A neutral Ag vacancy in BaMgAg (I4/mmm) (30-atom cell) was studied in MGGAC, where its density of states N(E) averaged over approximately E_F ± 0.4 eV equals 0.793 states/eV per atom. Within PBEsol+DMFT, ZrFe4Si2(100) (#136) (thickness t = 3.4 Å) is found to have a largest paramagnetic-state d-shell local moment at long times of 2.277 μ_B and a max. instantaneous d moment of 2.601 μ_B. FePdPt3 (#2) was studied in EAM (force field), where its compression modulus equals 270 GPa. Within PBEsol, a Zn-on-Cu substitution in Co4NiCu (#174) (substituted fraction x = 1/6) (remark: doubtful) is found to have a net spin magnetic moment per cell of 41.5 μ_B. Ti2ZrMoC4 (#160) was studied in r²SCAN, where its density of states N(E) averaged over approximately E_F ± 0.2 eV equals 0.253 states/eV per atom. A F-on-O substitution (next to 1 Ga and 2 Ta) in GaTaO4 (#65) (substituted fraction x = 1/16) was studied in DD-r²SCANH, where its calculated widest DOS gap near the Fermi level E_F equals 2.650 eV, its calculated energy separation between the highest filled and lowest empty states equals 1.792 eV, its net spin magnetic moment per cell equals 1 μ_B and its largest local spin magnetic moment μ_spin equals 0.216 μ_B. When undoped GaTaO4 (P2/c) is measured, the band gap is 4.61 eV (powder, diffuse reflectance). Within HSE06, a slab cut parallel to the (110) plane of TaNbCrRu (thickness: approx. 11 Å) is found to have a work function φ of 4.61 eV. Ir2InGa(110) (#123) (thickness t = 8.4 Å) was studied in r²SCAN, where its surface energy γ equals 1.66 J/m². SrFe2In3 (#63) was studied in r²SCAN (remark: not the ground state), where its density of states N(E) averaged over approximately E_F ± 0.4 eV equals 0.619 states/eV per atom, its degree of spin polarisation around E_F equals -42.94 % and its largest local spin magnetic moment μ_spin equals 2.837 μ_B. Fe2Pt4Ni3 (#12) was studied in PBEsol, where its net spin moment equals 0.99 μB per atom. Within r²SCAN, a neutral Sc interstitial in Sc8Ta (I4/mmm) (27-atom cell) is found to have a largest displacement of a host atom of 0.432 angstrom. Within PBEsol, hexagonal UPt3(0001) (thickness t = 9.9 Å) is found to have a density of states N(E) averaged over approximately E_F ± 0.2 eV of 1.764 states/eV per atom, a degree of spin polarisation around E_F of 79.30 % and a largest local spin magnetic moment μ_spin of 1.604 μ_B.